Simulation summary

compound, symmetry, case, lab value, theory, result
NbWS3Se, P3m1, -, -, PBE+D3(BJ), lattice constant a 3.257 Å; c-axis lattice parameter 12.11 Å
SnO2, P3121, -, "SnO2 (tetragonal, hexagonal or orthorhombic): density 6.95 g/cm³", PBEsol, lattice constant a 5.234 Å; c-axis lattice parameter 6.248 Å; mass per unit volume 5.065 g/cm^3; mean nearest-neighbor separation 1.951 Å; minimum nearest-neighbour distance 1.951 Å
Pb3Se2Te, C2/m, -, -, LDA, lattice constant a 18.99 Å; b lattice parameter 4.353 Å; c-axis lattice parameter 8.699 Å; lattice angle β of the conventional cell 103.4 degrees
PbSeO3, P21/m, -, "a = 4.544, b = 5.514, c = 6.634 Å (single crystal, single-crystal X-ray diffraction, on the paper's own axes), density 7.07 g/cm³ (molybdomenite, monoclinic, directly measured density)", rev-vdW-DF2, lattice constant a 4.522 Å; b lattice parameter 5.563 Å; c-axis lattice parameter 6.614 Å; mass per unit volume 6.960 g/cm^3; mean nearest-neighbor separation 1.892 Å; lattice angle β of the conventional cell 106.6 degrees
AuAg, R-3m, -, -, PBE, lattice constant a 2.950 Å; c-axis lattice parameter 14.31 Å; mass per unit volume 14.08 g/cm^3; mean nearest-neighbor separation 2.930 Å; minimum nearest-neighbour distance 2.930 Å
GaAlS3, P-1, -, -, PBE, lattice constant a 3.643 Å; b lattice parameter 7.033 Å; c-axis lattice parameter 7.963 Å
anti-NiAs-type NbN, -, -, "a = 2.968, c = 5.549 Å (δ', anti-NiAs type, 298 K)", PBE, lattice constant a 2.983 Å; c-axis lattice parameter 5.570 Å
TaC, P63mc, "N(C) (site 1 of 2), 1-in-16 replacement", -, r2SCAN, lattice constant a 3.407 Å; c-axis lattice parameter 11.06 Å; mean distance between the dopant and its 4 nearest neighbours 2.060 Å; change in cell volume per atom -0.389 %
MgPd5P, P4/mmm, -, -, r2SCAN, lattice constant a 3.910 Å; c-axis lattice parameter 6.913 Å
Sn2GeSeTe2, P3m1, -, -, r2SCAN, lattice constant a 4.298 Å; c-axis lattice parameter 11.14 Å; mass per unit volume 6.002 g/cm^3; mean nearest-neighbor separation 2.905 Å; minimum nearest-neighbour distance 2.850 Å
MoSeTe, P-3m1, "Sb(Se), 1-in-8 replacement", -, rev-vdW-DF2, lattice constant a 3.438 Å; c-axis lattice parameter 13.45 Å; mean distance between the dopant and its 3 nearest neighbours 2.736 Å; change in cell volume per atom 0.354 %
Ga4PAs2Sb, R3m, "Ge(Sb), 1-in-4 replacement", -, PBEsol, lattice constant a 4.006 Å; c-axis lattice parameter 39.72 Å; mean distance between the dopant and its 4 nearest neighbours 2.414 Å; change in cell volume per atom -1.871 %